## BiSbSe3 in R3m
PET-MAD-S 1.6+D3(BJ) (machine-learned potential) results
volume: 27.9 Å³ per atom

## BiClSe in Pnma, (010) slab, 8.3 Å thick film
LDA results
remark: doubtful: it includes the strain energy of another functional's geometry
surface energy: 0.37 J/m²

## Al3As3Ga2P2 in Imm2
HSE06@PBE results
calculated band gap: 1.98 eV

## MgNiO2 in R-3m
PET-OMat-S (machine-learned potential) results
volume: 9.5 Å³ per atom

## Cd2ZnSSe2 in I-4m2, (100) surface, 10.5 Å film
LDA results
electron affinity: 4.50 eV

## PtSe4Sn in P-3m1, indium atom occupying a tin lattice site (In_{Sn}), 1/4 substitution
LDA results
density of states within about 0.4 eV of the Fermi level: 0.212 states/eV per atom

## AuCuSn8 in C222
GGA-PBE results
formation energy: -0.03 eV per atom

## Al3GaN4 in P-43m
HSE03 results
calculated band gap: 4.40 eV
experiment: Al0.75Ga0.25N (alloy, wurtzite, P63mc): band gap 5.25 eV (film, 300 K, deep-UV photoluminescence)

## CaF4Sr in P4/mmm, (101) slab, 9.7 Å thick film
GGA-PBEsol results
calculated smallest direct gap: 6.491 eV

## HfO4Zr in P-4m2, neutral hafnium vacancy defect (Vac_{Hf}), 24-atom supercell
HSE06@PBE results
calculated widest gap near the Fermi level: 3.161 eV
calculated gap between filled and empty levels: 1.501 eV
net spin moment of the cell: 4 μB
largest spin moment on one atom: 0.411 μB

## MgO2Zn in Cmmm, (010) slab, 11.8 Å thick film
rigid-ion Morse (force field) results
surface energy: 2.92 J/m²

## MgZn4S5 in R3m
PET-OMat-S (machine-learned potential) results
formation energy: -0.93 eV per atom

## Al2GaInSe2Te2 in C2
LDA results
remark: doubtful: it includes the strain energy of another functional's geometry
formation energy: -0.32 eV per atom

## Mo3W in R-3m, (0001) slab, 3.7 Å thick film
MACE-MPA-0 (machine-learned potential) results
surface energy: 3.09 J/m²

## CaF2 in Pnma, (010) surface, 5.5 Å film
PBE+D3(BJ) results
electron affinity: 1.77 eV

## orthorhombic perovskite CaO3Ru, (100) slab, 5.5 Å thick film
GGA-PBEsol results
largest spin moment on one atom: 0.000 μB

## WC-type HfS in P-6m2
GGA-PBE results
density of states within about 0.4 eV of the Fermi level: 0.118 states/eV per atom

## Al5As4GaSb2 in Pmm2
LAK results
remark: doubtful: it includes the strain energy of another functional's geometry
formation energy: -0.43 eV per atom

## Cs2H6Mn in Fm-3m
HSE06 results
largest spin moment on one atom: 3.261 μB

## 4H-Ge in P63/mmc, (0001) surface, 6.6 Å film, hydrogen-capped
PBEsol+D3(BJ)+SOC results
calculated smallest direct gap: 0.571 eV

## Ni3Sb2Sn2 in C2/m, (001) slab, 5.2 Å thick film
GGA-PBE results
work function: 4.45 eV

## scheelite-type MoO4Pb
PET-OMat-S (machine-learned potential) results
highest zone-centre vibration of the computed cell: 805.2 cm⁻¹

## Nb2W2S5Se3 in P3m1, neutral S vacancy (site 5 of 5), 36-atom cell, from the pure elements
LDA results
remark: doubtful: it includes the strain energy of another functional's geometry
formation energy: 4.14 eV

## O8SiTi3 in P-4m2, arsenic atom occupying an oxygen lattice site (As_{O}) (next to 2 Ti), 1/16 substitution
PBEsol0 results
calculated gap between filled and empty levels: 2.072 eV
net spin moment of the cell: 1 μB
largest spin moment on one atom: 0.382 μB